rhombohedral MoZrN2 (R-3m), -1.5% equibiaxial strain in (10-10)
functional: DFT-PBE
length of lattice vector a: 3.231 Å
lattice constant c: 14.81 Å
ρ: 8.146 g/cm3
⟨d_NN⟩: 2.214 Å
shortest bond length from Zr to its first coordination sphere: 2.225 Å
maximum first-shell Zr–neighbour separation r_max: 2.246 Å

monoclinic ordered Mg0.125Zn0.875O (Pm), -0.8% axial strain in the [010] direction
functional: DFT-PBE
length of lattice vector a: 5.697 Å
b: 3.259 Å
lattice constant c: 10.58 Å
ρ: 5.156 g/cm3
⟨d_NN⟩: 1.993 Å
shortest bond length from Mg to its first coordination sphere: 1.977 Å

trigonal ordered CdS0.5Se0.25Te0.25 (P3m1)
functional: DFT-PBEsol
length of lattice vector a: 4.281 Å
lattice constant c: 14.04 Å
ρ: 5.367 g/cm3
⟨d_NN⟩: 2.577 Å
shortest bond length from Se to its first coordination sphere: 2.629 Å
maximum first-shell Se–neighbour separation r_max: 2.645 Å

orthorhombic Si2CN4 (Aea2)
functional: DFT-PBEsol
length of lattice vector a: 5.503 Å
b: 13.98 Å
lattice constant c: 4.867 Å
ρ: 2.203 g/cm3
⟨d_NN⟩: 1.496 Å
shortest bond length from Si to its first coordination sphere: 1.693 Å
measured: a = 5.44, b = 13.58, c = 4.81 Å (powder, diffraction, on the paper's own axes)

hexagonal VMoTe4 (P-6m2), -1.5% equibiaxial strain in (0001)
functional: rev-vdW-DF2
length of lattice vector a: 3.505 Å
lattice constant c: 13.95 Å
ρ: 7.354 g/cm3
⟨d_NN⟩: 2.707 Å
shortest bond length from Te to its first coordination sphere: 2.688 Å
maximum first-shell Te–neighbour separation r_max: 2.726 Å

tetragonal CuMn3As2 (P4mm), +2.4% axial strain in the [110] direction
functional: DFT-PBEsol
length of lattice vector a: 3.693 Å
lattice constant c: 5.913 Å
ρ: 7.794 g/cm3
⟨d_NN⟩: 2.410 Å
shortest bond length from As to its first coordination sphere: 2.398 Å
maximum first-shell As–neighbour separation r_max: 2.679 Å

monoclinic Al2GaIn3Sb6 (Cm)
functional: DFT-PBEsol
length of lattice vector a: 14.86 Å
b: 4.484 Å
lattice constant c: 12.65 Å
ρ: 5.220 g/cm3
⟨d_NN⟩: 2.700 Å
conventional unit cell angle β: 115.2 °

anti-CdI2-type dititanium oxide (P-3m1)
functional: DFT-PBE
length of lattice vector a: 2.980 Å
lattice constant c: 4.808 Å
ρ: 5.019 g/cm3
⟨d_NN⟩: 2.146 Å
measured: a = 2.96 Å (anti-CdI2 type, 298 K), density = 5 g/cm³ (hexagonal, X-ray density)

Li6S2HI (C2), -1.5% biaxial strain in the (001) plane
functional: DFT-PBEsol
length of lattice vector a: 6.564 Å
b: 5.943 Å
lattice constant c: 9.171 Å
ρ: 2.181 g/cm3
⟨d_NN⟩: 2.190 Å
shortest bond length from H to its first coordination sphere: 1.829 Å

L10 AgAu
functional: DFT-PBE
length of lattice vector a: 2.910 Å
lattice constant c: 4.212 Å
ρ: 14.20 g/cm3
⟨d_NN⟩: 2.910 Å
shortest bond length from Ag to its first coordination sphere: 2.910 Å
maximum first-shell Ag–neighbour separation r_max: 2.944 Å

Ti4CoNi3Si4 (Pm), +2% biaxial strain in the (001) plane
functional: DFT-PBE
length of lattice vector a: 6.277 Å
b: 3.734 Å
lattice constant c: 6.912 Å
ρ: 5.523 g/cm3
⟨d_NN⟩: 2.413 Å
shortest bond length from Si to its first coordination sphere: 2.297 Å

LaPbAlTiO6 (P42/mmc), -3% biaxial strain in the (001) plane
functional: DFT-r2SCAN
length of lattice vector a: 5.282 Å
lattice constant c: 7.999 Å
ρ: 7.694 g/cm3
⟨d_NN⟩: 2.037 Å
shortest bond length from Ti to its first coordination sphere: 1.896 Å
maximum first-shell Ti–neighbour separation r_max: 2.000 Å

orthorhombic Ga3Co2NaO8 (Pmna)
functional: PBE+U
length of lattice vector a: 5.997 Å
b: 6.032 Å
lattice constant c: 8.319 Å

CoCuAl (P3m1)
functional: DFT-PBEsol
length of lattice vector a: 2.630 Å
lattice constant c: 5.991 Å
ρ: 6.915 g/cm3
⟨d_NN⟩: 2.460 Å

trigonal W3TaS7Se (P3m1), -1.5% equibiaxial strain in (0001)
functional: PBE+D3(BJ)
length of lattice vector a: 3.158 Å
lattice constant c: 24.42 Å
ρ: 8.158 g/cm3
⟨d_NN⟩: 2.423 Å
shortest bond length from W to its first coordination sphere: 2.399 Å
maximum first-shell W–neighbour separation r_max: 2.523 Å

W3MoSe8 (Pmm2), +3% biaxial strain in the (010) plane
functional: PBE+D3(BJ)
length of lattice vector a: 3.379 Å
b: 12.63 Å
lattice constant c: 5.853 Å
ρ: 8.505 g/cm3
⟨d_NN⟩: 2.553 Å
shortest bond length from Mo to its first coordination sphere: 2.550 Å

monoclinic Ga2NAs (Cm), -1% equibiaxial strain in (001)
functional: DFT-r2SCAN
length of lattice vector a: 13.25 Å
b: 3.554 Å
lattice constant c: 8.644 Å
ρ: 5.799 g/cm3
⟨d_NN⟩: 2.115 Å
shortest bond length from Ga to its first coordination sphere: 1.939 Å

tetragonal MnRuBa3O7 (I4mm)
functional: PBE+U
length of lattice vector a: 4.064 Å
lattice constant c: 21.32 Å

rhombohedral MgGaInO4 (R3m)
functional: DFT-PBE
length of lattice vector a: 3.384 Å
lattice constant c: 25.58 Å
ρ: 5.359 g/cm3
⟨d_NN⟩: 2.011 Å

Ta2NbMoSe8 (Imm2), +3.6% biaxial strain in the (010) plane
functional: PBE+D3(BJ)
length of lattice vector a: 3.512 Å
b: 24.87 Å
lattice constant c: 6.085 Å
ρ: 7.388 g/cm3
⟨d_NN⟩: 2.596 Å
shortest bond length from Mo to its first coordination sphere: 2.567 Å

monoclinic CoFe2MnB2 (Cm), -0.8% equibiaxial strain in (001)
functional: DFT-PBE
length of lattice vector a: 7.008 Å
b: 4.146 Å
lattice constant c: 5.033 Å
ρ: 7.817 g/cm3
⟨d_NN⟩: 2.121 Å
shortest bond length from B to its first coordination sphere: 2.072 Å

hexagonal Ge5C (P-62m), +2% equibiaxial strain in (0001)
functional: DFT-PBE
length of lattice vector a: 6.722 Å
lattice constant c: 6.120 Å
ρ: 5.203 g/cm3
⟨d_NN⟩: 2.133 Å
shortest bond length from Ge to its first coordination sphere: 2.095 Å
maximum first-shell Ge–neighbour separation r_max: 2.533 Å

trigonal ordered Ge0.875Sn0.125 (P3m1)
functional: DFT-PBEsol
length of lattice vector a: 4.084 Å
lattice constant c: 13.44 Å
ρ: 5.367 g/cm3
⟨d_NN⟩: 2.484 Å

trigonal lanthanum yttrium oxide (LaYO3) (P-3m1), -1.6% equibiaxial strain in (0001)
functional: DFT (LDA)
length of lattice vector a: 3.692 Å
lattice constant c: 11.89 Å
ρ: 6.527 g/cm3
⟨d_NN⟩: 2.295 Å
shortest bond length from La to its first coordination sphere: 2.259 Å
maximum first-shell La–neighbour separation r_max: 2.624 Å